DFT results

Formula	Space group	System	Theory	Calculated Eg^dir [eV]	measured
monoclinic ordered In0.8Al0.2P	Cm	-0.75% [010] uniaxial strain	PBEsol+D3(BJ)	1.134	In0.8Al0.2P (P63mc): band gap = 1.8 eV (nanostructure, 300 K, broad cathodoluminescence peak assigned to the shell)
orthorhombic KAuO2 (potassium aurate)	Cmcm	-	PBE	1.804	-
wurtzite aluminium phosphide	-	+3% strain along [11-20], no Poisson relaxation	r²SCAN	2.589	unstrained AlP (zincblende, F-43m): smallest direct gap = 3.63 eV (at zone centre, extrapolated to 0 K)
In5GaSe6	-	isolated sheet	PBE0@PBE	2.943	-
rhombohedral GaAlO3	R3c	+1.5% equibiaxial strain in (0001)	r²SCAN	4.466	GaAlO3 (alloy, R-3c): band gap = 6.45 eV (film, XPS energy-loss onset)
rock-salt RbI	Fm-3m	at 1.5 GPa	GW (G0W0 from LDA)	6.040	RbI (Fm-3m) at ambient pressure: band gap = 6.37 eV
rhombohedral ordered ScGa0.5Al0.5O3	R3	shear strain of +2.25% between the [0001] and [1-100] directions	PBEsol	4.490	-
ZrTiS4	P-4m2	-	PBE	0.355	-
CuTe2Cl	-	sheet	HSE06+D3(BJ)	2.122	-
trigonal CaZn2P2	P-3m1	+3% equibiaxial strain in (10-10)	GW (G0W0 from LDA)	1.690	-
orthorhombic ordered TiSi0.5Ge0.5O4	Imm2	-	r²SCAN	1.927	-
trigonal Ag5HgSbO6	P-31c	-	r2SCAN0	1.563	-
rock-salt KCl	Fm-3m	-	PBE0	7.257	band gap = 8.5 eV
trigonal ordered InTe0.125S0.125Se0.75	P3m1	-	HSE06	1.014	-
ordered In0.5Ga0.5S0.5Se0.5	-	isolated sheet, both in-plane lattice constants changed by +0.5%	HSE06@PBE	2.163	-
monoclinic ordered Ge0.5Si2.5N4	Pm	-1.6% equibiaxial strain in (001)	SCAN	4.664	-
GaInN2	P-4m2	at 1.5 GPa	HSE06	1.408	In0.5Ga0.5N (alloy, wurtzite, P63mc): band gap = 1.75 eV (film, 295 K, optical absorption)
monoclinic ordered Sn0.25Si0.75O2	P2/m	+0.8% equibiaxial strain in (001)	PBE	2.775	-
Li4NH	I41/a	+1% biaxial strain in the (100) plane	PBE0@PBE	4.056	-
tetragonal Cs2PdCl4 (cesium tetrachloropalladate(II))	P4/mmm	using the Tl2PdCl4 cell parameters	HSE06	3.063	-
trigonal SnPtS4	P3m1	-	GW (G0W0 from LDA)	2.091	-
InS (indium monosulfide)	-	isolated sheet, both in-plane lattice constants changed by +0.5%	r²SCAN	2.603	-
In3AlP4	P3m1	-	WC	1.045	In3AlP4 (alloy, P63mc): band gap = 2.05 eV (nanostructure, 300 K, cathodoluminescence)
trigonal ordered AlSe0.75S0.25	P3m1	-3% equibiaxial strain in (0001)	HSE06@PBE	3.140	-
delafossite YCuO2	R-3m	+0.5% [0001] uniaxial strain	PBE0	4.993	-
AlNbO4	P-4m2	-	GW (G0W0 from PBE)	3.485	-
tetragonal Ba2SrSn3O9	P4/mmm	+3% biaxial strain parallel to (001), zero out-of-plane strain	HSE06@PBE	2.559	-
beta-sodium disulfide	-	at 2 GPa	HSE06@PBE	2.343	-
trigonal ScCuS2	P3m1	-	GW (G0W0 from PBEsol)	2.528	smallest direct gap = 2.3 eV (optical absorption)
rhombohedral ordered LiCd0.5Zn0.5P	R3m	-	GW (G0W0 from PBE)	1.661	-
Ag2SeBr6	Fm-3m	-	PBE	0.993	-
tetragonal SrAl2ZrO6	P4/mmm	-	GW (G0W0 from PBE)	3.862	-